{"formula": "CrO4Y", "sg": "I41/a", "case": "biaxial ε∥ = +2%, (001) plane", "measured": "unstrained CrO4Y (I41/amd): volume = 13.17 Å³/atom (diffraction)", "xc": "PET-OMat-S (machine-learned potential)", "mean atomic volume [A^3/atom]": 12.3}
{"formula": "AsBrCaMn", "sg": "Pmm2", "xc": "PET-OMat-S (machine-learned potential)", "remark": "not the ground state", "mean atomic volume [A^3/atom]": 25.3}
{"formula": "skutterudite LaP12Ru4", "xc": "optB88-vdW", "mean atomic volume [A^3/atom]": 16.0}
{"formula": "Ge2PbTe3", "sg": "Immm", "xc": "PET-OMat-S (machine-learned potential)", "mean atomic volume [A^3/atom]": 30.0}
{"formula": "FeMn2Ni", "sg": "P4/mmm", "case": "biaxial ε∥ = -2.25%, (100) plane", "xc": "MEAM (force field)", "mean atomic volume [A^3/atom]": 12.1}
{"formula": "ordered Mg0.4Zn0.6O", "sg": "Imm2", "case": "uniaxial strain ε = -4.5% along [100]", "xc": "MACE-MPA-0 (machine-learned potential)", "mean atomic volume [A^3/atom]": 12.1}
{"formula": "CaCdPb", "sg": "P-62m", "case": "uniaxial strain ε = +2% along [1-100]", "xc": "GGA-PBEsol", "mean atomic volume [A^3/atom]": 27.0}
{"formula": "GaIn3SSe3", "sg": "P3m1", "case": "P = 1 GPa", "xc": "rVV10", "mean atomic volume [A^3/atom]": 27.9}
{"formula": "GeLi2S4Sr", "sg": "I-42m", "case": "biaxial ε∥ = -1.6%, (001) plane", "measured": "unstrained GeLi2S4Sr (I-42m): volume = 20.73 Å³/atom (293 K, diffraction)", "xc": "PBE+D3", "mean atomic volume [A^3/atom]": 20.8}
{"formula": "In2Ga2PAs3", "sg": "Pm", "case": "-3.6% biaxial strain in the (001) plane", "xc": "GGA-PBEsol", "mean atomic volume [A^3/atom]": 23.4}
{"formula": "BaSrZrSnO6", "sg": "P42/mmc", "xc": "r²SCAN", "mean atomic volume [A^3/atom]": 14.1}
{"formula": "CaFe2O4", "sg": "Cmcm", "case": "uniaxial strain ε = -1% along [001]", "xc": "GGA-PBEsol", "mean atomic volume [A^3/atom]": 10.1}
{"formula": "ordered InSb0.25P0.75", "sg": "P-43m", "xc": "PET-OMAD-S (machine-learned potential)", "mean atomic volume [A^3/atom]": 27.5}
{"formula": "Ta3AlC4", "sg": "Cmmm", "xc": "LAK", "mean atomic volume [A^3/atom]": 10.9}
{"formula": "MnO3Sb", "sg": "C2/c", "case": "collinear AFM, moments changing sign from one (100) plane to the next", "xc": "PBEsol+U", "mean atomic volume [A^3/atom]": 12.3}
{"formula": "Cd2S3Te2Zn3", "sg": "R3m", "case": "biaxial ε∥ = -1%, (11-20) plane", "xc": "GGA-PBEsol", "mean atomic volume [A^3/atom]": 24.5}